| Formula | Space group | Case | Theory | Result | expt. |
|---|---|---|---|---|---|
| orthorhombic Hg2MnAlO5 | Ima2 | - | PBE+U | lattice parameter a 15.06 Å; cell length b 5.492 Å; lattice constant c 5.539 Å | - |
| LaPd2 | P6/mmm | -1% biaxial strain in the (0001) plane | GGA-PBEsol | lattice parameter a 4.439 Å; lattice constant c 3.801 Å; theoretical density 9.008 g/cm^3; average nearest-neighbor distance 2.772 Å; smallest first-neighbour distance of lanthanum 3.190 Å; distance from La to its farthest first-shell neighbor 3.190 Å | - |
| orthorhombic BeSnCTe | I212121 | - | r²SCAN | lattice parameter a 5.161 Å; cell length b 5.219 Å; lattice constant c 11.54 Å; theoretical density 5.713 g/cm^3; average nearest-neighbor distance 2.160 Å | - |
| tetragonal Sr2TiNbO6 | P4/mmm | -1.2% uniaxial strain parallel to [001] | GGA-PBEsol | lattice parameter a 3.973 Å; lattice constant c 7.821 Å; theoretical density 5.541 g/cm^3; average nearest-neighbor distance 2.115 Å; smallest first-neighbour distance of niobium 1.971 Å; distance from Nb to its farthest first-shell neighbor 1.987 Å | - |
| monoclinic PdPtGe | Pm | under biaxial strain of +0.8% in the (010) plane | GGA-PBE | lattice parameter a 6.796 Å; cell length b 3.486 Å; lattice constant c 6.834 Å; theoretical density 13.25 g/cm^3; average nearest-neighbor distance 2.546 Å; smallest first-neighbour distance of platinum 2.491 Å | - |
| t-ZrO2 | - | at a pressure of 6 GPa | GGA-PBEsol | lattice parameter a 3.559 Å; lattice constant c 5.104 Å; theoretical density 6.330 g/cm^3; average nearest-neighbor distance 2.076 Å; smallest first-neighbour distance of oxygen 2.076 Å; distance from O to its farthest first-shell neighbor 2.076 Å | ZrO2 (tetragonal, P42/nmc) at ambient pressure: a = 5.11 Å (face-centred fluorite-type cell), density 6.1 g/cm³ |
| trigonal Au3Cu5Sb8 | P-3m1 | - | r²SCAN | lattice parameter a 4.279 Å; lattice constant c 21.08 Å; theoretical density 9.352 g/cm^3; average nearest-neighbor distance 2.682 Å; smallest first-neighbour distance of gold 2.679 Å; distance from Au to its farthest first-shell neighbor 2.878 Å | - |
| monoclinic Na5Ni9O16 | P2/m | - | PBE+U | lattice parameter a 5.156 Å; cell length b 11.63 Å; lattice constant c 5.484 Å; cell angle beta (conventional cell) 109.0 degrees | - |
| tetragonal Cd2CrO4 | I4/mmm | at a pressure of 10 GPa | GGA-PBE | lattice parameter a 3.619 Å; lattice constant c 12.04 Å; theoretical density 7.176 g/cm^3; average nearest-neighbor distance 1.967 Å; smallest first-neighbour distance of chromium 1.810 Å; distance from Cr to its farthest first-shell neighbor 1.981 Å | - |
| trigonal Ga8Se5S3 | P3m1 | under biaxial strain of -1% in the (0001) plane | r2SCAN+D3(BJ) | lattice parameter a 3.652 Å; lattice constant c 31.96 Å; theoretical density 4.717 g/cm^3; average nearest-neighbor distance 2.397 Å; smallest first-neighbour distance of selenium 2.426 Å; distance from Se to its farthest first-shell neighbor 2.427 Å | - |
| rhombohedral BiRuO3 | R3c | -0.75% uniaxial strain parallel to [0001] | GGA-PBE | lattice parameter a 5.805 Å; lattice constant c 12.64 Å; theoretical density 9.667 g/cm^3; average nearest-neighbor distance 2.128 Å; smallest first-neighbour distance of oxygen 2.065 Å; distance from O to its farthest first-shell neighbor 2.079 Å | - |
| Hf3P2S3 | P-62m | - | GGA-PBEsol | lattice parameter a 7.023 Å; lattice constant c 3.499 Å; theoretical density 7.707 g/cm^3; average nearest-neighbor distance 2.537 Å; smallest first-neighbour distance of phosphorus 2.767 Å; distance from P to its farthest first-shell neighbor 2.767 Å | - |
| PtPdAuIn | Pmm2 | -0.5% biaxial strain in the (001) plane | GGA-PBE | lattice parameter a 3.018 Å; cell length b 3.809 Å; lattice constant c 5.971 Å; theoretical density 14.84 g/cm^3; average nearest-neighbor distance 2.842 Å; smallest first-neighbour distance of palladium 2.843 Å | - |
| orthorhombic Ta3VO10 | Amm2 | under biaxial strain of +1.6% in the (001) plane | r²SCAN | lattice parameter a 7.110 Å; cell length b 7.139 Å; lattice constant c 9.156 Å; theoretical density 5.387 g/cm^3; average nearest-neighbor distance 1.817 Å; smallest first-neighbour distance of tantalum 1.850 Å | - |
| cubic AlSb | F-43m | +0.5% uniaxial strain parallel to [111] | GGA-PBEsol | lattice parameter a 6.174 Å; theoretical density 4.198 g/cm^3; average nearest-neighbor distance 2.672 Å; smallest first-neighbour distance of antimony 2.672 Å; distance from Sb to its farthest first-shell neighbor 2.678 Å; mean ε_trans -0.110 % | unstrained AlSb (sphalerite, F-43m): density 4.218 g/cm³; unstrained AlSb (zinc blende, F-43m): a = 6.135 Å |
| tetragonal Tb2NiGa12 | P4/nbm | - | GGA-PBE | lattice parameter a 6.012 Å; lattice constant c 15.42 Å | - |
| trigonal MoSeTe | P-3m1 | under biaxial strain of +2% in the (0001) plane | PBE+D3(BJ) | lattice parameter a 3.454 Å; lattice constant c 13.11 Å; theoretical density 7.417 g/cm^3; average nearest-neighbor distance 2.611 Å; smallest first-neighbour distance of tellurium 2.718 Å; distance from Te to its farthest first-shell neighbor 2.718 Å | - |
| trigonal GeBiSb3S7 | P3m1 | at a pressure of 1 GPa | rVV10 | lattice parameter a 3.964 Å; lattice constant c 21.37 Å; theoretical density 4.976 g/cm^3; average nearest-neighbor distance 2.741 Å; smallest first-neighbour distance of antimony 2.697 Å; distance from Sb to its farthest first-shell neighbor 2.943 Å | - |
| Zr3Mo2N5 | R-3m | at 2 GPa | GGA-PBEsol | lattice parameter a 3.161 Å; lattice constant c 37.78 Å; theoretical density 8.162 g/cm^3; average nearest-neighbor distance 2.207 Å; smallest first-neighbour distance of molybdenum 2.186 Å; distance from Mo to its farthest first-shell neighbor 2.190 Å | - |
| orthorhombic TlGaTi2S6 | Pmm2 | -1% uniaxial strain parallel to [100] | GGA-PBEsol | lattice parameter a 4.736 Å; cell length b 9.434 Å; lattice constant c 5.092 Å; theoretical density 4.104 g/cm^3; average nearest-neighbor distance 2.329 Å; smallest first-neighbour distance of titanium 2.127 Å | - |
| antiperovskite Sc3AlC | Pm-3m | - | GGA-PBEsol | lattice parameter a 4.471 Å; theoretical density 3.230 g/cm^3; average nearest-neighbor distance 2.421 Å | a = 4.48 Å (powder) |
| rhombohedral ScBi2AlO6 | R3 | under biaxial strain of +1% in the (0001) plane | GGA-PBE | lattice parameter a 5.661 Å; lattice constant c 14.03 Å; theoretical density 7.499 g/cm^3; average nearest-neighbor distance 2.040 Å; smallest first-neighbour distance of oxygen 1.926 Å; distance from O to its farthest first-shell neighbor 2.052 Å | - |
| tetragonal GaSb | P4/mmm | at a pressure of 1.5 GPa | GGA-PBEsol | lattice parameter a 3.203 Å; lattice constant c 4.385 Å; theoretical density 7.070 g/cm^3; average nearest-neighbor distance 3.152 Å; smallest first-neighbour distance of gallium 3.152 Å; distance from Ga to its farthest first-shell neighbor 3.203 Å | GaSb (F-43m) at ambient pressure: density 5.61 g/cm³ (300 K) |
| tetragonal Rb3TaO8 | I-42m | - | r²SCAN | lattice parameter a 7.102 Å; lattice constant c 7.969 Å; theoretical density 4.671 g/cm^3; average nearest-neighbor distance 1.878 Å | a = 7.063 Å (powder X-ray diffraction) |